Computed values

Task: estimate the r²SCAN result for RuCa₃O₆ in P2₁/c, No. 14.
Answer: volume 12.6 Å³/atom

Q: What does the study of doping limits (r2SCAN, against HSE06's band edges) give for Ti₇SiO₁₆ in Pc, No. 7?
A: The n-type doping limit below the conduction band minimum is -0.31 eV and the E_F − E_V at the p-type doping limit is 1.76 eV.

Task: estimate the r2SCAN+rVV10 result for a (100)-oriented surface of SnZnCu₂TeSe₃ in Cm, No. 8.
Answer: surface energy γ 0.52 J m⁻²

Task: estimate the r²SCAN result for AgNiTi₄ in P4/mmm, No. 123 (nonmagnetic calculation).
Answer: density 6.28 g/cm³, E_coh 4.54 eV per atom and total DOS at the Fermi energy 0.689 per eV per atom

Task: estimate the r²SCAN result for the (10-10) surface of MnCu4In in P63mc.
Answer: workfunction 4.42 eV

Task: estimate the r2SCAN+rVV10 result for PbCaTe₂ in Fd-3m, No. 227.
Answer: volume 33.4 Å³/atom

Q: What does HSE give for Cs4(TeO4)(SeO4) in P3m1 (no spin)?
A: The volume is 24.3 Å³/atom.

Q: What does r2SCANh give for Cu8Ga7AsO16 in C2/m?
A: The calculated E_g is 2.54 eV.

Task: estimate the r²SCAN result for Ti₄Ni₁₅O₂₄ in P-3m1, No. 164.
Answer: calculated E_g 1.22 eV

Task: estimate the RPBE result for a (131)-oriented surface of NiSmSi₃ in Cmmm, No. 65 (remark: on (131), next to Ni).
Answer: activation barrier E_a for dissociating gaseous CH₄ on the surface, calculated with the RPBE functional 1.286 eV and RPBE energy of the CH₄ dissociation transition state relative to the gas-phase molecule and clean surface 1.29 eV

Q: What does the study of doping limits (r2SCAN+rVV10, against HSE06's band edges) give for HgAg₂GeTe₂Se₂ in C2, No. 5?
A: The n-type doping limit below the conduction band minimum is 0.05 eV and the E_F − E_V at the p-type doping limit is 0.17 eV.

Task: estimate the r²SCAN result for TiSe in P-6m2, No. 187 (remark: with most of the surface rearranged).
Answer: elongation of the Wulff shape 1.45, flatness of the equilibrium crystal shape 1, relative area of the most exposed facet family in the Wulff construction 69 %, area-averaged γ of the equilibrium crystal shape (ECS) 1.138 J m⁻², 5 nm particle formation energy -1.127 eV per atom and particle sphericity from the Wulff construction 0.95

Q: What does r2SCAN+rVV10 give for Sc5AsS4 in Immm?
A: The elongation of the Wulff shape is 1.01, the flatness of the equilibrium crystal shape is 1.002, the area-averaged γ of the equilibrium crystal shape (ECS) is 0.83 J m⁻², the 5 nm particle formation energy is -1.911 eV per atom and the particle sphericity from the Wulff construction is 0.81.

Q: What does r²SCAN give for a (11-20)-oriented surface of NiAs-type NbS (slab: large)?
A: The DFT-r2SCAN adsorption energy of atomic hydrogen is -0.59 eV.

Task: estimate the r²SCAN result for AuAsN₂ in I-42d, No. 122.
Answer: magnetic moment per atom 0.00 μ_B/atom

Q: What does r²SCAN give for Ni₅Fe₄ in I4/mmm, No. 139?
A: The formation energy is -0.09 eV per atom.

Q: What does r²SCAN give for NbZr₈Y₇N₁₆ in P-1, No. 2?
A: The magnetic moment per atom is 0.00 μ_B/atom.

Q: What does r²SCAN give for PrHI2 in R3m (remark: 4f moments left out)?
A: The magnetic moment per atom is 0.00 μ_B/atom.

Task: estimate the r²SCAN result for CrBaN₂ in Cmce, No. 64.
Answer: formation energy -0.97 eV per atom

Q: What does r2SCAN (on a learned potential's structures, which DFT didn't relax again where its forces were small, with any size correction from that potential's own relaxations) give for Ca2Al2O5 in Ima2 (ion: H, by: interstitial, directions: 1) (remark: here with no correction for the supercell's size)?
A: The E_m (H_i, lowest-barrier path) is 0.397 eV.

Q: What does r²SCAN give for Be₂PN₃ in Cmc2₁, No. 36?
A: The formation energy is -1.16 eV per atom.

Task: estimate the r2SCAN+rVV10 result for YO in Fm-3m.
Answer: calculated E_g 0.00 eV

Q: What does DD-RSH-CAM with spin-orbit coupling give for Cu2HgSiS4 in Pmn21?
A: The calculated E_g is 2.14 eV.

Task: estimate the r²SCAN result for the (10-12) surface of LiBaP in P63/mmc.
Answer: adsorption energy of intact CH₄ (r²SCAN) -0.15 eV

Q: What does r²SCAN give for Hᵢ in In₃Mg₂Dy in Cmmm, No. 65 (remark: 4f moments left out)?
A: The binding energy E_b of one inserted H atom is -0.15 eV, the relaxation volume Ω_rel of an interstitial hydrogen atom is 3.0 Å³ and the change in total cell magnetisation on addition of one hydrogen atom is 0.00 μB.

Q: What does r²SCAN give for MoBiO₄ in P2/c, No. 13?
A: The max. atomic moment is 0.43 μB, the μ_0M_s is 0.00 T and the energy of the lowest non-ferromagnetic order relative to the ferromagnetic state is -2 meV per magnetic atom.

Q: What does the Hubbard-I limit (on PBEsol, with multiplets scaled to measurement) give for TlTmTe2 in R-3m?
A: The f-ion valence in the Hubbard-I approximation is 3 and the energy cost of promoting an electron from the occupied bands into the f states within Hubbard-I is 2.0 eV.

Task: estimate the DFT-LDA result for Nb5Te4 in I4/m.
Answer: K_0 108 GPa

Q: What does r²SCAN give for a (21-30)-oriented surface of hexagonal antiperovskite Ba₃SbN in P6₃/mmc, No. 194 (remark: perhaps lowered by a distortion)?
A: The surface energy γ is 0.55 J m⁻².

Task: estimate the r²SCAN result for W₂₃PdN₄₈ in C222, No. 21.
Answer: volume 20.6 Å³/atom

Q: What does r²SCAN give for a (001)-oriented surface of Zn₂Ni₅Ta in I4/mmm, No. 139 (nonmagnetic calculation)?
A: The workfunction is 4.22 eV.

Q: What does r²SCAN give for CrTiC₂ in R-3m, No. 166 (rich: C)?
A: The γ (most stable face and termination, C-rich limit) is 1.52 J m⁻² and the C-rich-limit work function ϕ of the energetically favoured termination of the easiest-to-form face is 4.28 eV.